First-principles data

Cu6GaGe (010) surface (Pmm2) | DFT (r2SCAN) | surface energy 1.28 J/m²
Ac3O4 (P-3m1), (01-12) surface | DFT-PBEsol | work function 2.18 eV
dimolybdenum trioxide (R-3c) | r²SCAN+U | density 6.62 g/cm³ | energy above competing phases -79 meV/atom
HfMn2 (P63/mmc) | DFT (r2SCAN) | volume 15.8 Å³ per atom [observed: volume = 14.79 Å³/atom (diffraction)]